Calculated properties

## bilayer ruthenate Ca3Ru2O7
r2SCAN meta-GGA results
remark: the magnetic order is undecided
largest atomic moment: 1.13 μB
magnetisation: 0.32 T
size of the spin polarisation at Fermi level: 100 %
lead of parallel spins over the best other order: 0.0 meV per magnetic atom
measured: ordered moment 1.8 μB (for Ru, give or take 0.2, at 3.5 K, by neutron diffraction, on a single crystal)

## ullmannite-type PdSbS in P213
r2SCAN meta-GGA results
shear modulus: 37 GPa
Young's modulus: 98 GPa